orthorhombic Ru2MoSi6 in #71
functional: DFT-PBE
density: 6.386 g/cm³
mean distance to the nearest neighbour: 2.491 Å
lattice constant a: 3.277 Å
lattice constant b: 7.598 Å
lattice constant c: 9.746 Å
mean distance from the Ru site to its 10 nearest neighbours: 2.608 Å

rhombohedral Li2GeTeO6 in #146
functional: GLLB-SC
hole mass (harmonic mean over directions): 2.305 m_e

monoclinic Pt4GeSi3 in #6, -0.5% uniaxial strain along [010]
functional: PET-MAD-S 1.6 (machine-learned potential)
volume: 15.5 Å³ per atom

ZnHgBr4, sheet, +2.4% biaxial strain in its plane
functional: PBE+D4
ionization potential: 6.91 eV

TiSnSSe3, free-standing 2D crystal
functional: DFT-PBEsol
lattice constant a: 3.551 Å
lattice constant b: 6.481 Å
mean distance to the nearest neighbour: 2.528 Å
height between the outermost atoms: 3.144 Å

monoclinic MoReSe4 in #8
functional: r2SCAN+rVV10
density of states within about 0.2 eV of the Fermi level: 0.442 states/eV per atom

orthorhombic Mn2Co2N in #65
functional: DFT-PBEsol
density of states within about 0.2 eV of the Fermi level: 0.724 states/eV per atom
spin polarisation near the Fermi level: 39.00 %
largest spin moment on one atom: 2.069 μB

Hf2VSe6, sheet, +0.5% biaxial strain in its plane
functional: WC
density of states within about 0.2 eV of the Fermi level: 0.545 states/eV per atom
spin polarisation near the Fermi level: 84.64 %
largest spin moment on one atom: 1.215 μB

tetragonal Co2PdPtCu4 in #99, at 10 GPa
functional: WC
density of states within about 0.2 eV of the Fermi level: 0.701 states/eV per atom
spin polarisation near the Fermi level: -47.39 %
largest spin moment on one atom: 1.695 μB

cubic Cu3Bi in #225
functional: DFT-PBEsol
volume: 15.6 Å³ per atom

MoFeB2 in Pmc21
functional: DFT-PBEsol
density: 7.895 g/cm³
mean distance to the nearest neighbour: 1.987 Å
lattice constant a: 2.974 Å
lattice constant b: 4.328 Å
lattice constant c: 5.668 Å
mean distance from the Mo site to its 7 nearest neighbours: 2.287 Å

orthorhombic MnFePt2 in #47
functional: DFT-PBEsol
remark: not the ground state
density of states within about 0.2 eV of the Fermi level: 0.885 states/eV per atom
mean Fermi velocity: 3.436 10⁵ m/s
spin polarisation near the Fermi level: -37.01 %
largest spin moment on one atom: 3.507 μB

monoclinic Al2Cu in #12
functional: DFT-PBEsol
density of states within about 0.2 eV of the Fermi level: 0.276 states/eV per atom

phenacite-type germanium nitride, +2.4% biaxial strain in the (0001) plane
functional: DFT-PBEsol
strain normal to the (0001) plane: -1.036 %

rhombohedral bismuth selenide
functional: DFT (LDA)
volume: 27.2 Å³ per atom
experimental value: volume = 28.38 Å³/atom (diffraction)

Na2O in Fm-3m, +4.5% shear strain between [001] and [110]
functional: DFT (LDA)
calculated band gap: 2.12 eV

La2AlRuSe6 in P4/mmm
functional: MACE-MPA-0 (machine-learned potential)
remark: without LO-TO splitting
highest zone-center phonon frequency: 322 cm⁻¹

Zr3Cu in Pm-3m, -1.5% uniaxial strain along [111]
functional: DFT (r2SCAN)
lattice constant a: 4.298 Å
density: 7.054 g/cm³
mean distance to the nearest neighbour: 3.018 Å
shortest distance from Cu to its first shell of neighbours: 3.018 Å
longest distance from Cu to its first shell of neighbours: 3.061 Å
mean transverse strain: 0.612 %

orthorhombic ScVSiGe in #26, -1.6% biaxial strain in the (100) plane
functional: DFT-PBEsol
volume: 15.3 Å³ per atom

β-sodium disulfide in #194, +1% biaxial strain in the (0001) plane, other dimensions held
functional: DFT-PBE
energy relative to the unstrained cell: 1.016 meV/atom
mean in-plane stress, positive in tension: 0.697 GPa

spinel magnesium chromite, on the lattice of MgTi2O4
functional: hybrid DFT (HSE06)
net magnetic moment: 0.86 μB per atom

cubic LuTl3 in #221
functional: PET-OMAD-S (machine-learned potential)
formation energy: -0.19 eV per atom

Co in Fm-3m
functional: optB86b-vdW
elastic constant C12: 184.2 GPa
elastic constant C44: 154.3 GPa
largest spin moment on one atom: 1.583 μB
Poisson's ratio (Hill average): 0.294
longitudinal speed of sound in a polycrystal: 6.335 km/s
transverse speed of sound in a polycrystal: 3.424 km/s
experimental value: C12 = 160 GPa (298 K), C44 = 92 GPa (298 K), Poisson's ratio = 0.337 (β (fcc), 298 K); Co (P63/mmc): longitudinal speed of sound = 5.73 km/s (polycrystal), transverse speed of sound = 3000 m/s; Co (cubic close-packed (fcc), nanocrystalline, Fm-3m): ordered moment = 1.8 μB (film, 21.6 nm, for Co, 300 K, SQUID magnetometry)

cubic TiSi5N8 in #216
functional: PET-OMAD-S (machine-learned potential)
bulk modulus: 273 GPa

monoclinic In3AlAs4 in #8, +1.5% shear strain between [001] and [010]
functional: SCAN
calculated smallest direct gap: 0.612 eV

NiP2O6 in P-1
functional: DFT-PBEsol
volume: 12.4 Å³ per atom

tetragonal Fe5B2Si in #140, -2.4% biaxial strain in the (001) plane
functional: LAK
calculated band gap: 0.00 eV
experimental value: unstrained Fe5B2Si (I4/mcm): band gap = 0 eV (metallic, no gap)

MoCo4Ni3 in P-4m2
functional: SCAN
remark: doubtful: it includes the strain energy of another functional's geometry
formation energy: 0.03 eV per atom

hexagonal zinc telluride (ZnTe) in #181, +2.25% biaxial strain in the (0001) plane
functional: MACE-MPA-0 (machine-learned potential)
volume: 27.2 Å³ per atom
experimental value: unstrained ZnTe (F-43m): volume = 28.22 Å³/atom (diffraction)

tetragonal Ba2SrTi3O9 in #99, +2.4% biaxial strain in the (001) plane
functional: DFT-PBEsol
lattice constant a: 4.040 Å
lattice constant c: 11.74 Å
density: 5.635 g/cm³
mean distance to the nearest neighbour: 2.119 Å
shortest distance from Ti to its first shell of neighbours: 1.848 Å
longest distance from Ti to its first shell of neighbours: 2.062 Å

orthorhombic K4PbI6 in #55, +3% uniaxial strain along [001]
functional: DFT-PBEsol
longest distance from Pb to its first shell of neighbours: 3.225 Å
mean transverse strain: -0.733 %

monoclinic CuInSn in #8
functional: PET-OMat-S (machine-learned potential)
formation energy: -0.01 eV per atom